Calculated properties

According to DFT (r2SCAN), O3S2Sm2V2 [I4/mmm] (remark: 4f levels left out) has a calculated energy gap of 0.35 eV.
At the DFT (r2SCAN) level, Heusler AlNi2Sc shows a ρ of 5.80 g/cc, an atomization energy per atom of 4.85 eV atom⁻¹ and a density of states at the Fermi energy of 0.541 per eV per atom.
At the DFT (r2SCAN) level, CsCuF4 [P4/nmm] shows an atomic volume of 15.6 Å³ per atom.
According to DFT (r2SCAN), ClCsO3U [P2_1/m] has an enthalpy of formation of -2.94 eV atom⁻¹.
At the DFT (r2SCAN) level, B2C2Sr [I4/mcm] (spin polarization neglected) shows a ρ of 3.72 g/cc and an atomization energy per atom of 6.25 eV atom⁻¹.
According to a learned potential, at 300 K with vibrations, on a structure that the potential relaxed and DFT didn't, magnesium boronitride [P6_3/m] has a vibrationally corrected equilibrium volume at 300 K (machine learning interatomic potential) of 12.89 Å³ per atom. As measured, Mg3BN3 (P63/mmc) has a volume of 12.46 Å³/atom (diffraction).
According to DFT (r2SCAN), NpNi [Fd-3m] (no spin) has a shear modulus G of 56.7 GPa and an E of 156 GPa.
According to r2SCAN+rVV10, CaI6Th2 [C2/m] has an enthalpy of formation of -1.41 eV atom⁻¹.